Task: estimate the DFT-PBE result for orthorhombic O3 Pd1 Sr2 (space group Immm, orthorhombic).
Answer: calculated energy gap 0.17 eV

Q: What does vdW-DF-cx give for monoclinic Ni6 Pt1 Ru1 Si8 (space group Pm, monoclinic)?
A: The calculated energy gap is 0.00 eV.

Task: estimate the HSE06@PBE result for cubic As1 Na6 O8 P1 (space group P23, cubic).
Answer: calculated energy gap 5.26 eV

Q: What does HSEsol give for triclinic ordered Ta0.5Nb0.5P (space group P1, triclinic) (ordered, space group Cm) (remark: doubtful: the step to a band edge, which was taken from another method's bands, may not hold here)?
A: The calculated energy gap is 0.00 eV.

Task: estimate the DFT-PBEsol result for RhMnS4 (space group P21/c).
Answer: calculated energy gap 0.00 eV

Task: estimate the DFT-r2SCAN result for tetragonal ordered Ta0.5Nb0.5Se4 (space group P422, tetragonal).
Answer: calculated energy gap 0.00 eV

Q: What does r2SCAN+SOC give for hexagonal B2 Lu1 Os3 (space group P6/mmm, hexagonal)?
A: The calculated energy gap is 0.00 eV.
In the lab, it shows a band gap of 0 eV (CaCu5 type, a metal, no gap).

Q: What does HSEsol give for trigonal ordered AlP0.5As0.5 (space group P3m1, trigonal)?
A: The calculated energy gap is 1.90 eV.

Task: estimate the DFT-PBE result for monoclinic C1 Hf6 N5 (space group C2/m, monoclinic) (uniaxial [100] strain of +0.8%).
Answer: calculated energy gap 0.00 eV

Q: What does rev-vdW-DF2 give for PtSiCSn (space group P3m1) (on the lattice of PbSiCSn)?
A: The calculated energy gap is 0.00 eV.

Task: estimate the HSE03 result for Sc2GaAlO6 (space group R3) (on the lattice of In2GaAlO6).
Answer: calculated energy gap 5.27 eV

Task: estimate the rev-vdW-DF2 result for hexagonal Mo3 S8 Ta1 (space group P-6m2, hexagonal).
Answer: calculated energy gap 0.00 eV

Q: What does DFT-r2SCAN give for cubic Ir1 Ni1 Ti2 (space group Fm-3m, cubic)?
A: The calculated energy gap is 0.00 eV.

Q: What does DFT-PBEsol give for antiperovskite Y3TlC (space group Pm-3m)?
A: The calculated energy gap is 0.00 eV.

Q: What does TPSS give for hexagonal Ag1 Cu1 Sn2 (space group P-6m2, hexagonal)?
A: The calculated energy gap is 0.00 eV.

Task: estimate the DFT-PBE result for tetragonal As1 Bi1 O6 Sr2 (space group I4/m, tetragonal).
Answer: calculated energy gap 1.57 eV

Q: What does HSE06@PBE give for Ga4SeS3 (space group P3m1) (-2.4% uniaxial strain along [1-100])?
A: The calculated energy gap is 2.03 eV.

Q: What does DFT-r2SCAN give for Ga3InAs4 (space group P3m1)?
A: The calculated energy gap is 0.37 eV.
Experimentally, In0.25Ga0.75As (alloy, F-43m) has a band gap of 1.18 eV (film, strained on GaAs, optical measurement).

Q: What does HSE06@PBE give for monoclinic Ge1 N4 Si2 (space group P21/m, monoclinic) (same cell size and shape as SnSi2N4)?
A: The calculated energy gap is 3.91 eV.

Q: What does WC give for tetragonal Ba1 Ge1 Ni2 Sn1 (space group I4mm, tetragonal)?
A: The calculated energy gap is 0.00 eV.

Q: What does PBE0@PBE give for trigonal ordered SnS1.5Se0.5 (space group P3m1, trigonal) (pressure: 2 GPa)?
A: The calculated energy gap is 1.91 eV.

Task: estimate the DFT-PBE result for tetragonal BaNi2As2 (under biaxial strain of +2.25% in the (001) plane).
Answer: calculated energy gap 0.00 eV
Measurements on unstrained BaNi2As2 (I4/mmm) find a band gap of 0 eV (metallic, no gap).

Task: estimate the DFT-PBEsol result for monoclinic N1 Nb2 O1 P1 (space group P2/m, monoclinic) (same cell size and shape as V2NPO).
Answer: calculated energy gap 0.00 eV

Q: What does DFT-PBE give for Pb6SnS7 (space group R-3m) (at 4.5 GPa) (remark: doubtful: the gap is so narrow that the bands may be crossed or inverted)?
A: The calculated energy gap is 0.04 eV.